DFT results

Bi2Mo3O12 (space group P21/c), on the r2SCAN structure by r2SCAN with independent particles and HSE06's gap, at long wavelengths => refractive index 2.30, birefringence Δn 0.115
K3Mo10O30 (space group C2/m) by r2SCAN+U => average volume per atom 14 Å^3/atom; vs experiment: volume = 14.08 Å³/atom (diffraction)
delafossite CuCrO2 by RPBE, Reuss's bound, as under hydrostatic pressure => bulk modulus K 126 GPa; vs experiment: bulk modulus = 156.7 GPa (powder, high-pressure X-ray diffraction)
hexagonal ReB2 (space group P63/mmc) by vdW-DF-cx => bulk modulus K 347 GPa; vs experiment: bulk modulus = 334 GPa
Ca3Al2Si3O12 (space group Ia-3d) by optB88-vdW => average volume per atom 11 Å^3/atom; vs experiment: volume = 10.39 Å³/atom (diffraction)
MAX-phase Ti2GeC by r2SCAN+D4 => average volume per atom 13 Å^3/atom
spinel LiTi2O4 by revPBE+D3 (remark: without LO-TO splitting) => ω_max(Γ) 635 cm-1; vs experiment: LiTi2O4 (Fd-3m): highest zone-centre phonon = 625 cm⁻¹ (at 294 K, by Raman scattering, on a single-crystalline film)
zinc-blende ZnS (space group F-43m) by r²SCAN => bulk modulus K 78 GPa; vs experiment: bulk modulus = 77.1 GPa (sphalerite, 298 K, adiabatic)
Ag2VI3O11 (space group Pbca) by r²SCAN => average volume per atom 14 Å^3/atom
Sr4V2O4(Se2O5)(SeO3)4 (space group Fdd2) by vdW-DF2 => average volume per atom 16 Å^3/atom; vs experiment: volume = 14.90 Å³/atom (296 K, diffraction)
tellurantimony (Sb2Te3), r2SCAN+rVV10 optimized structure by r2SCAN0 => calculated minimum direct band gap 1.00 eV
2H-SnS2 (space group P-3m1) by LDA => lattice parameter a 3.632 Å, unit-cell parameter c 5.699 Å; vs experiment: a = 3.638, c = 5.88 Å (hexagonal)